Calculated properties

| compound | symmetry | system | functional | remark | result | lab value |
|---|---|---|---|---|---|---|
| V₅Zn | Cmmm | - | DFT (PBEsol) | - | minimum optical phonon frequency ω_min at the Γ point (imaginary modes negative) 131.4 1/cm | - |
| β-Ge3N4 | P63/m | -3% biaxial strain in the (10-10) plane, other dimensions held | DFT (PBEsol) | - | minimum optical phonon frequency ω_min at the Γ point (imaginary modes negative) 76.41 1/cm; mean electronic dielectric constant ε_∞ 4.962; zero-frequency electronic refractive index (directional average) 2.228 | unstrained Ge3N4 (Fd-3m): refractive index 2.4 (Brillouin scattering combined with laser ultrasonics) |
| Ru₃Al | Fm3̄m | lattice fixed to that of Fe₃Al | DFT (PBEsol) | - | minimum optical phonon frequency ω_min at the Γ point (imaginary modes negative) 297.1 1/cm | - |
| WMoS3Se | P3m1 | - | GFN1-xTB (tight binding) | doubtful: it relaxed to a cell whose proportions differ from the given one's by over 8% | minimum optical phonon frequency ω_min at the Γ point (imaginary modes negative) 23.62 1/cm | - |
| TiNbCuAl₃ | R3m | - | PET-OMAD-S (machine-learned potential) | - | minimum optical phonon frequency ω_min at the Γ point (imaginary modes negative) 100.3 1/cm | - |
| Cd3BeS2Te2 | P3m1 | at 6 GPa | PET-MAD-S 1.6 (machine-learned potential) | - | minimum optical phonon frequency ω_min at the Γ point (imaginary modes negative) 11.25 1/cm | - |
| K2PbZnF6 | Fm-3m | - | r2SCAN meta-GGA | - | minimum optical phonon frequency ω_min at the Γ point (imaginary modes negative) -97.54 1/cm; mean electronic dielectric constant ε_∞ 2.438; zero-frequency electronic refractive index (directional average) 1.562; extraordinary minus ordinary refractive index 0.000 | - |
| Ba₂GeSe₄ | Ama2 | - | DFT (PBEsol) | - | minimum optical phonon frequency ω_min at the Γ point (imaginary modes negative) 29.72 1/cm; mean electronic dielectric constant ε_∞ 6.285; zero-frequency electronic refractive index (directional average) 2.507 | - |
| LaBiCu₂O₂Te₂ | P4mm | lattice fixed to that of LaYCu₂O₂Te₂ | r2SCAN meta-GGA | - | minimum optical phonon frequency ω_min at the Γ point (imaginary modes negative) 32.81 1/cm | - |
| ordered Ta₀.₅Nb₀.₅Mn | P4/mmm | - | DFT (PBEsol) | - | minimum optical phonon frequency ω_min at the Γ point (imaginary modes negative) 110.5 1/cm | - |
| ordered Mg₀.₂Hg₀.₈Te | I4̄m2 | - | DFT (PBEsol) | - | minimum optical phonon frequency ω_min at the Γ point (imaginary modes negative) 19.37 1/cm | - |
| Al2Se5 | I4/m | +1% uniaxial strain along [100] | DFT (PBEsol) | - | minimum optical phonon frequency ω_min at the Γ point (imaginary modes negative) 98.48 1/cm; mean electronic dielectric constant ε_∞ 10.03; zero-frequency electronic refractive index (directional average) 3.167 | - |
| TiRuRhSn | F-43m | - | DFT-LDA | - | minimum optical phonon frequency ω_min at the Γ point (imaginary modes negative) 131.1 1/cm | - |
| Zr2Ti2PbSn | I4mm | - | MACE-MPA-0 (machine-learned potential) | - | minimum optical phonon frequency ω_min at the Γ point (imaginary modes negative) 71.51 1/cm | - |
| Ra2ZrSnO6 | Fm-3m | -1% biaxial strain in the (001) plane | r2SCAN meta-GGA | - | minimum optical phonon frequency ω_min at the Γ point (imaginary modes negative) 97.67 1/cm; mean electronic dielectric constant ε_∞ 4.369; zero-frequency electronic refractive index (directional average) 2.090; extraordinary minus ordinary refractive index 0.000 | - |
| Mg₂Co₃Ga | R3̄m | -1% (0001) biaxial strain | r2SCAN meta-GGA | - | minimum optical phonon frequency ω_min at the Γ point (imaginary modes negative) 146.7 1/cm | - |